{"formula": "ottemannite (Sn2S3)", "sg": "Pnma", "experiment": "volume 23.28 Å³/atom (diffraction)", "xc": "r²SCAN", "atomic volume [Å3/atom]": 24.9}
{"formula": "Co₂CuSnGe", "sg": "Pmma", "xc": "r2SCAN+rVV10", "atomic volume [Å3/atom]": 13.8}
{"formula": "Ca₁₆Ge₁₅SiO₄₈", "sg": "P1̄", "xc": "r2SCANh", "atomic volume [Å3/atom]": 10.2}
{"formula": "Hf₂Zn₃Al", "sg": "Pmm2", "xc": "r²SCAN", "atomic volume [Å3/atom]": 16.7}
{"formula": "Ba5Ga6O14", "sg": "Cmc21", "xc": "r2SCANh", "atomic volume [Å3/atom]": 16.1}
{"formula": "Si₂₄OSe₄₇", "sg": "P1", "xc": "rev-vdW-DF2", "atomic volume [Å3/atom]": 27.6}
{"formula": "MgAg₃In₃", "sg": "Ia3̄d", "xc": "r²SCAN", "atomic volume [Å3/atom]": 21.2}
{"formula": "MnPt5Ge", "sg": "P4/mmm", "xc": "r²SCAN", "atomic volume [Å3/atom]": 15.7}
{"formula": "K₂PbO₂", "sg": "P1̄", "xc": "r2SCAN+rVV10", "atomic volume [Å3/atom]": 21.8}
{"formula": "Ba6Mn5O16", "sg": "Cmce", "experiment": "volume 13.88 Å³/atom (diffraction)", "xc": "r2SCAN+rVV10", "atomic volume [Å3/atom]": 13.7}
{"formula": "Cs2NiO2", "sg": "I4/mmm", "xc": "r2SCAN+U", "atomic volume [Å3/atom]": 26.3}
{"formula": "Y₄Al₄O₁₁", "sg": "P1", "xc": "r²SCAN", "atomic volume [Å3/atom]": 10.7}
{"formula": "Pb₇ZnGa₁₆Te₁₆Se₁₆", "sg": "P1", "xc": "HSEsol", "atomic volume [Å3/atom]": 28.7}
{"formula": "Rb2CdGeTe4", "sg": "I-42m", "xc": "r²SCAN", "atomic volume [Å3/atom]": 36.3}
{"formula": "BaLa₂O₄", "sg": "Fd3̄m", "xc": "HSE", "atomic volume [Å3/atom]": 20.5}
{"formula": "MgHgO2", "sg": "R-3m", "xc": "r2SCANh", "atomic volume [Å3/atom]": 13.2}
{"formula": "PdVTe₅", "sg": "Cmcm", "case": "no spin", "xc": "r2SCAN+rVV10", "atomic volume [Å3/atom]": 26.7}
{"formula": "Mg₅Te₄S", "sg": "I4̄m2", "xc": "r2SCAN+rVV10", "atomic volume [Å3/atom]": 30.9}
{"formula": "Sc3InO", "sg": "Pm-3m", "xc": "r2SCAN+rVV10", "atomic volume [Å3/atom]": 17.3}
{"formula": "ScZr₂NbC₄", "sg": "R3̄m", "xc": "r²SCAN", "atomic volume [Å3/atom]": 12.5}
{"formula": "BaTaO3", "sg": "Pm-3m", "xc": "r2SCAN+rVV10", "atomic volume [Å3/atom]": 13.6}
{"formula": "TaBe2", "sg": "Fd-3m", "xc": "r²SCAN", "atomic volume [Å3/atom]": 11.5}
{"formula": "Mg₂Pd₅Cu", "sg": "P4/mmm", "xc": "r²SCAN", "atomic volume [Å3/atom]": 14.8}
{"formula": "MgGaAlO₄", "sg": "Imma", "xc": "r²SCAN", "atomic volume [Å3/atom]": 9.6}
{"formula": "CaCoGe₂O₆", "sg": "C2/c", "xc": "r²SCAN", "atomic volume [Å3/atom]": 11.9}
{"formula": "La₁₁Au₁₂SnBi₁₆", "sg": "P4̄", "xc": "HSEsol", "atomic volume [Å3/atom]": 26.9}
{"formula": "KMo₃Te₃", "sg": "P6₃/m", "xc": "r²SCAN", "atomic volume [Å3/atom]": 27.4}
{"formula": "Mo₄N₃", "sg": "P6₃/mmc", "xc": "r²SCAN", "atomic volume [Å3/atom]": 10.9}
{"formula": "Hg₂Cd₂ZnTe₅", "sg": "I4̄m2", "xc": "r2SCAN+rVV10", "atomic volume [Å3/atom]": 33.4}
{"formula": "MnIr₃", "sg": "I4/mmm", "xc": "r²SCAN", "atomic volume [Å3/atom]": 13.9}
{"formula": "La3Tb", "sg": "I4/mmm", "xc": "r²SCAN", "atomic volume [Å3/atom]": 35.9}
{"formula": "Ga₂₄ZrSi₇C₈N₂₄", "sg": "Cm", "xc": "r2SCANh", "atomic volume [Å3/atom]": 11.2}